Simulation summary

## wurtz-stannite Cu2CdSiSe4
DFT (r2SCAN) results
calculated band gap: 0.8 eV

## rhombohedral HfS2 (hafnium sulfide) [R-3m]
DD-r2SCANH results
calculated band gap: 2.1 eV
experiment: HfS2 (CdI2-type layered hexagonal, P-3m1): band gap 2.01 eV (single crystal, 300 K, optical absorption)

## triclinic CsRb3TlBr5 (cesium rubidium thallium bromide) [P1]
DFT (r2SCAN) results
calculated band gap: 4.3 eV

## In2Ga5As7 [R3m]
HSEsol results
calculated band gap: 0.7 eV

## rhombohedral Mg2Cd3Se3Te2 [R3m]
B1WC results
calculated band gap: 1.2 eV

## Cu2ZnSnS4 [I-42m], +2.25% uniaxial strain along [100], other dimensions held
r2SCANh results
calculated band gap: 1.0 eV

## tetragonal Pd3Pt intermetallic [I4/mmm]
hybrid DFT (HSE06) results
calculated band gap: 0.0 eV

## monoclinic KInS (potassium indium sulfide) [P2_1/m], +1% isotropic strain within the (001) plane
r2SCAN+SOC results
calculated band gap: 1.2 eV

## orthorhombic Ba2Zn intermetallic [Amm2], constrained to the Ba2Au lattice
HISS results
calculated band gap: 0.0 eV

## orthorhombic YScO3 (yttrium scandium oxide) [Imma], P = 10 GPa
DFT (r2SCAN) results
calculated band gap: 4.4 eV
experiment: YScO3 (amorphous): band gap 6.0 eV (film)

## delafossite InCuO2 [R-3m]
HSEsol results
calculated band gap: 1.6 eV

## monoclinic MgMoO4 (magnesium molybdenum oxide) [C2/c]
HISS results
calculated band gap: 5.3 eV
experiment: MgMoO4 (C2/m): band gap 4.97 eV (single crystal, optical absorption edge)